Computed values

Task: estimate the RPBE//rev-vdW-DF2 result for the reaction SiH2F2* → SiH2F* + F* on Si/Ti-terminated C54-TiSi2(131) (axes a < b < c) (remark: not checked against measurements).
Answer: reaction energy relative to isolated adsorbed species, without coadsorbate interactions -1.02 eV

As measured, Pd2LaSi2 (I4/mmm) has a = 4.284, c = 9.862 Å (ThCr2Si2-type tetragonal, powder X-ray diffraction).
Task: estimate the r²SCAN result for tetragonal Pd2LaSi2 (I4/mmm, tetragonal).
Answer: unit-cell parameter a 4.294 Å and c-axis lattice parameter 9.9238 Å

Task: estimate the ωB97M-V//ωB97X-D3(BJ) result for the gas-phase dissociation ZrCp2Me⁻ → ZrCpMe + Cp⁻ (remark: not checked against measurements; a ground state's spin is unsure).
Answer: ΔE of dissociation at 0 K 3.16 eV

Task: estimate the r²SCAN result for antipolar orthorhombic (Pbca) ZrO2 with Y on 3.12% of the cation sites and F on 1.56% of the anion sites (stress-free, one quasi-random Zr31YO63F cell) (remark: not checked against measurements).
Answer: theoretical bandgap energy (counting any defect levels) 4.33 eV

Q: What does RPBE//rev-vdW-DF2 give for scission of surface-bound BHN(CH3)2 into surface-bound N(CH3)2 and BH on Mo(111) (remark: not checked against measurements)?
A: The reaction energy relative to isolated adsorbed species, without coadsorbate interactions is 0.13 eV.

Q: What does HSE06 give for polar orthorhombic (Pca21) HfO2 with N on 9.38% of the anion sites and compensating vacancies on 4.69% of the O sites (stress-free, Hf32O55N6 cell) (remark: not checked against measurements; the polar phase is strongly distorted)?
A: The average ion-clamped dielectric constant ε_∞ is 4.63.

Task: estimate the HSE06 on r2SCAN geometries result for an O atom (bonded to 3 In; 2.89 Å from the defect) at an O vacancy (charge +2; the missing O was bonded to 3 In and 1 Ga; nearest metals Ga at 2.1 Å, In at 2.3 Å, In at 2.6 Å, In at 2.6 Å and Ga at 3.3 Å) in InGaZnO4 (amorphous, low density, 5.53 g/cm³) (remark: such values missed their lab check; a learned potential made the glass; includes a lasting rearrangement of the glass).
Answer: ¹⁷O C_Q 2.83 MHz

Task: estimate the r²SCAN result for hexagonal barium disilicide (P6/mmm, hexagonal) (r2SCAN-relaxed structure) (remark: the lattice has imaginary phonons at 295 K in one or more functionals).
Answer: product of bulk resistivity and electron mean free path for current along a, with constant mean free path 9.31 ×10⁻¹⁶ Ω m², ρ₀λ product along c (constant mean free path approximation) 35.2 ×10⁻¹⁶ Ω m² and resistivity times electron mean free path (same λ for all states, from the directional mean of the conductivity) 12.3 ×10⁻¹⁶ Ω m²

Task: estimate the HSE06-D3(BJ)//r2SCAN+rVV10 result for the reaction O-H* + AlCl3 → O-AlCl2* + HCl on amorphous SiO2 with 4.1 OH per nm² (1.45 nm² cell) (remark: r2SCAN+rVV10 missed its lab check on barriers; one patch of a glass that a learned potential made; the slab has a lower form).
Answer: E_TS relative to the separated reactants -1.14 eV

Task: estimate the r2SCAN+rVV10 result for a perovskite cell of 8 SrTiO3 units with 4 of its strontium atoms replaced by calcium ((001) layer, ε_biaxial = 0%, one quasi-random configuration, SG Pm, pseudocubic setting with a ≤ b) (remark: not checked against measurements; for one orientation of the dopants).
Answer: unit cell parameter a 3.868 Å, length of lattice vector b 3.868 Å, c-axis lattice constant 3.849 Å and V/Z 57.57 Å3

Q: What does r2SCAN+rVV10 give for one Ru atom on substrate-free graphene with a V_6 hole (one C6 ring removed) and one F attached to each of its 6 rim atoms (adsorption site, 72-atom periodic sheet)?
A: The adatom-side work function is 3.76 eV.

Q: What does scalar-relativistic r2SCAN give for an isolated system of one neutral gallium atom and one neutral germanium atom (lowest-lying electronic state obtained)?
A: The splitting between the two lowest-energy electron configurations found (R = 1.1 Å) is 0.51 eV, the splitting between the two lowest-energy electron configurations found (R = 1.2 Å) is 0.97 eV, the splitting between the two lowest-energy electron configurations found (R = 1.8 Å) is 0.22 eV, the splitting between the two lowest-energy electron configurations found (R = 2 Å) is 0.40 eV and the splitting between the two lowest-energy electron configurations found (R = 2.2 Å) is 0.85 eV.

Task: estimate the r2SCAN+rVV10 result for a single helium atom on a suspended single-layer 1H-MoS2 membrane with one sulfur atom missing from its upper side (in its physisorption well on the upper side).
Answer: net magnetic moment 0.00 Bohr magnetons

Q: What does HSE06 give for a threefold-coordinated As with a dangling bond, bonded to one As, one Ga and one In, near the interface of Al2O3 on the As-terminated In0.5Ga0.5As(001) surface (1.4 Å into the In0.5Ga0.5As from interface 2, the lower As-terminated (001) face of In0.5Ga0.5As against Al2O3, total charge 0, reaction: among the atoms of As• + HF, a step that breaks As-H and forms As-H) (remark: one path at one site in one model; the dangling bond's spin starts on another atom; the products have a lower arrangement; not checked against measurements)?
A: The reaction energy ΔE_r (E_FS − E_IS) is -0.03 eV.

Q: What does rev-vdW-DF2 give for the reaction CH2OH* → HCHO* + H* on Si-terminated hexagonal MoSi2(10-11)?
A: The length of the breaking O-H bond in the transition state is 1.30 Å, the transition-state imaginary-mode wavenumber with immobile slab atoms, sign dropped is 1362 cm⁻¹, the net Bader charge of the adsorbate at the transition state is -1.08 e and the ΔE_ZPE‡ for the forward reaction is -0.20 eV.

Task: estimate the binary-encounter-Bethe (BEB) theory on Hartree-Fock orbitals with an ωB97M-V threshold result for gaseous GeMe3(dmae) (name: (2-dimethylaminoethoxy)trimethylgermane) (remark: not checked against measurements).
Answer: total electron ionization cross section at 70 eV 25.9 Å², total electron ionization cross section at 100 eV 25.4 Å², total electron ionization cross section at 200 eV 20.3 Å², total electron ionization cross section at 500 eV 11.9 Å² and total electron ionization cross section at 1000 eV 7.21 Å²

Q: What does r2SCAN with HSE06 band edges give for germanium-site calcium in zinc-blende GeSi (F-43m, cubic) (remark: not converged with the cell's size)?
A: The (0/-) level relative to the valence band maximum is 0.40 eV, the (0/-) level's depth below the conduction band minimum is 0.69 eV, the (-/2-) level relative to the valence band maximum is 0.69 eV and the (-/2-) level's depth below the conduction band minimum is 0.41 eV.

Q: What does HSE06 give for a C dangling bond (backed by three Si, a C adatom on the hollow site) near the interface of SiO2 on the polar faces of 4H-SiC (model 3) (0.4 Å into the a-SiO2 from interface 1, (0001) Si face of 4H-SiC in contact with SiO2) (remark: one site in one model; this method missed its lab check)?
A: The isotropic C-13 HFC of the atom with the most spin, q = 0 is 191.4 MHz.

Q: What does r2SCAN-D4//ωB97X-D3(BJ) give for the gas-phase dissociative ionization e⁻ + NiO(OH) → NiO⁺ + OH + 2 e⁻ (remark: not checked against measurements)?
A: The thermochemical threshold E_th(0 K) is 12.82 eV.

Task: estimate the DD-PBE0 on HSE06 geometries result for oxygen-site nitrogen in monoclinic hafnia (P2_1/c, monoclinic) (charge +2, spin 1/2, on the O site with 3 Hf at a mean 2.08 Å, about C1 symmetry, nucleus: Hf with 7 O at 2.05 to 2.27 Å, 3.1 Å from the atom with the most spin).
Answer: N↑ − N↓ in the atom's Voronoi cell 0.005 electrons

Task: estimate the r2SCAN+rVV10 result for HfCl4 adsorbed on a full inhibitor layer of butanal (bound by butanal → C4H7O* + ½ H2; 5.6 per nm²), less one molecule per cell, on clean (100) surface of TiN (1.78 nm² periodic slab model) (remark: not checked against measurements; it binds more strongly between the inhibitors).
Answer: energy of molecular adsorption, with negative values meaning bound -0.44 eV

Task: estimate the HSE06-D3(BJ)//r2SCAN+rVV10 result for the etch step (*Ge)2(*GeH)Ge(SH) + HF(g) + HF(g) → (*Ge)2(*GeH)GeF + HF(g) + H2S(g) (HF replacing SH, with a second HF as the proton's relay) on one-SH-one-H-per-dimer Ge(100)-(2×1) with all SH on the same side of the row (at a site where one Ge atom starts bonded to S at 2.26, Ge at 2.45, Ge at 2.46, Ge at 2.50 Å, 1.28 nm² cell) (remark: not checked against measurements).
Answer: pre-reaction coadsorption energy of both molecules, negative when bound -0.80 eV, net reaction energy including product desorption, relative to the separated reactants 0.34 eV, ΔE from separated reactants to adsorbed products, prior to desorption -0.42 eV and E_des of both gaseous products 0.77 eV

Q: What does r2SCAN on HSE06 geometries give for oxygen-site nitrogen neighboring an oxygen monovacancy in α-aluminum oxide (charge 0, spin 1/2, about C1 symmetry, nucleus: O with 4 Al at 1.88 to 2.00 Å, 1.94 Å from the atom with the most spin) (remark: in a test radical the isotropic part was over 25% off the all-electron value)?
A: The isotropic ¹⁷O hyperfine constant A_iso is -31.0 MHz and the ¹⁷O anisotropic hfi parameter (A∥ − a)/2 is -4.69 MHz.

Q: What does PBEsol give for oxygen-deficient tetragonal HfO2 (P42/nmc), 3.12% of O sites vacant with no charge compensation (in-plane lattice fixed to that of the (111)-oriented polar phase under -2% biaxial strain, own lowest-energy orientation, Hf32O62 supercell) (remark: not checked against measurements; the tetragonal cell is distorted, and is tetragonal only on average)?
A: The average ion-clamped dielectric constant ε_∞ is 5.41.